DFT results

| formula | symmetry | case | method | remark | result | expt. |
|---|---|---|---|---|---|---|
| rhombohedral Al1 Ga1 O3 | R32 | - | PBE0@PBE | - | theoretical energy band gap 6.66 eV | Al1 Ga1 O3 (alloy, R-3c): band gap = 6.45 eV (film, XPS energy-loss onset) |
| GeBiSbTe4 | R3m | - | DFT (LDA) | - | effective mass of electrons 0.09 m_0 | - |
| (110)-oriented half-Heusler MgPtSb surface | - | 4.5 Å slab | DFT-PBE | - | surface energy γ 0.82 J/m2 | - |
| SnPb2Se2Te | Immm | (100) surface, 8.7 Å film | DFT-r2SCAN | - | E_vac − E_CBM 3.75 eV | - |
| monoclinic Al2 As3 Ga2 In1 Sb2 | Cm | - | DFT-PBE | doubtful: the gap is so narrow that the bands may be inverted | effective mass of electrons 0.03 m_0 | - |
| tetragonal copper monoxide (CuO) | P42/mmc | (101) facet, 10.1 Å slab | DFT-PBE | - | surface energy γ 0.79 J/m2 | - |
| B2 MgLa | - | - | DFT-r2SCAN | - | theoretical energy band gap 0.00 eV | band gap = 0 eV (a metal, no gap) |
| (100)-oriented monoclinic gallium sesquioxide surface | - | 12.1 Å slab | DFT-PBE | - | E_vac − E_CBM 4.99 eV | electron affinity = 4 eV (single crystal, (100) face, photoemission spectroscopy) |
| rhombohedral Ga1 In1 Se1 Te1 | R3m | - | LDA (VWN) | - | orientationally averaged effective hole mass (harmonic average) 0.138 m_0 | - |
| (001)-oriented cotunnite-type barium dichloride surface | - | 14.0 Å slab | PBEsol+D3 | - | theoretical energy band gap 5.17 eV | - |
| B1 lithium chloride | - | - | HSEsol | - | theoretical energy band gap 7.53 eV | band gap = 9.5 eV (rock-salt, approximate) |
| orthorhombic Ge1 Hf1 O8 Si1 Sn1 | Cmm2 | - | DFT-PBEsol | - | formation energy per atom -2.39 eV per atom | - |
| (100)-oriented tetragonal Hg4 Mg1 S5 surface | I-4m2 | 8.3 Å slab | DFT-PBEsol | - | surface energy γ 0.29 J/m2 | - |
| Ti2CN | Pmmn | (010) surface, 4.2 Å film | DFT-PBEsol | - | mean nearest-neighbor separation 2.060 Å; vertical distance between the film's topmost and bottommost nuclei 2.219 Å; shortest interatomic distance d_min 2.027 Å | - |
| hexagonal Al2 As3 B3 Ga1 N3 | P-62m | - | PBE+D3(BJ) | - | orientationally averaged effective hole mass (harmonic average) 0.200 m_0; Voigt–Reuss–Hill shear modulus 44.83 GPa; VRH-averaged elastic modulus E 113.0 GPa; largest normal-mode wavenumber at the simulation cell's Brillouin-zone center 937.7 1/cm; Poisson's ratio (Voigt–Reuss–Hill average) 0.261 | - |
| CaSb2 | Cmcm | - | r2SCAN+D4 | - | theoretical energy band gap 0.00 eV | CaSb2 (P21/m): band gap = 0 eV (a metal, no gap) |